Calculations on HgLi2Se4Si (space group Pmn2_1, #31) with WC yield a theoretical band gap of 1.4 eV.
With HSE06+D3, we obtain for Ba2SI2 (space group C2/m) a theoretical band gap of 3.7 eV.
Calculations on an oxygen dopant on a sulfur site in 1T-tantalum disulphide (O doping level: 5.56%) with r2SCAN+D3(BJ) (remark: doubtful: the cells may differ in a second way, such as a distortion that only some of them made, so their differences needn't come from the stated change) yield a lattice constant c of 5.967 Å, a mean distance from the doped site to its 3 nearest neighbours of 2.096 Å and a change in volume per atom of -0.400 %.
With r²SCAN, we obtain for an oxygen dopant on a nitrogen site in NbO-type molybdenum mononitride (1 of 12 replaced) a lattice constant a of 4.094 Å, a mean distance from the doped site to its 4 nearest neighbours of 2.114 Å and a change in volume per atom of 0.056 %.
Calculations on a neutral La-on-Ga antisite (next to 7 Ga, 1 La and 6 Zn) in LaZn5Ga7 (space group C2) (26-atom cell, from the pure elements) with HSE06 (remark: doubtful: it includes the strain energy of another functional's geometry) yield a defect formation energy of 0.1 eV.
Calculations on Al substituting for Si in Fe2GeSi (space group P4/mmm) (1 in 8) with r²SCAN yield a substitution energy of -0.5 eV.
With PBEsol, we obtain for a manganese dopant on a cobalt site (site 3 of 3) in Fe-Co-Pd compound Fe6Co5Pd (space group P-3m1, #164) (1 of 15 replaced) a density of states within about 0.4 eV of the Fermi level of 0.900 states/eV per atom, a spin polarisation near the Fermi level of -53.70 %, a net spin moment of the cell of 77.04 μB and a largest spin moment on one atom of 2.813 μB.
With PBEsol, we obtain for a (110)-oriented surface of Ti-Nb compound TiNb3 (space group Fm-3m, #225) (film 18.4 angstroms in thickness) a work function of 4.6 eV.
With BEEF-vdW, we obtain for L12 Co3Nb a density of states within about 0.4 eV of the Fermi level of 1.110 states/eV per atom.
Calculations on Nb2Co2GaAs (space group I-42d) with MACE-MPA-0 (machine-learned potential) yield an elastic constant C44 of 65.96 GPa, a highest zone-centre vibration of the computed cell of 224.3 cm⁻¹, a Poisson's ratio (Hill average) of 0.327, a longitudinal speed of sound in a polycrystal of 5.800 km/s, a transverse speed of sound in a polycrystal of 2.943 km/s and an elastic Debye temperature of 391.5 K.
Calculations on a (100)-oriented surface of cesium lithium antimonide CsLi2Sb (space group Pmmn, #59) (film 19.1 angstroms in thickness) with r²SCAN yield an ionization energy of 3.4 eV.
Calculations on a (100)-oriented surface of Co-Ni-Cu compound CoNiCu (space group P4/nmm, #129) (film 4.9 angstroms in thickness) with HSE06 (remark: doubtful) yield a work function of 4.1 eV.
With HISS, we obtain for PdFeOTe (space group P4/nmm) a theoretical band gap of 0.0 eV.
Calculations on a silver dopant on a copper site in CdCu2GeSe2Te2 (space group Fmm2, #42) (Ag doping level: 25%) with OFR2 yield a density of states within about 0.4 eV of the Fermi level of 0.143 states/eV per atom.
With HSE06, we obtain for iridium(III) fluoride (space group R-3c, #167) (remark: doubtful: it includes the strain energy of another functional's geometry) an energy of formation of -1.5 eV/atom. In the lab, it shows a formation enthalpy of -1013 kJ/mol for Ir2F6 (0 K).
Calculations on Sc substituting for Y in YRhZn4 (space group F-43m) (1 in 4) with mBEEF yield a theoretical widest gap near the Fermi level of 0.219 eV and a theoretical gap between filled and empty levels of 0.219 eV.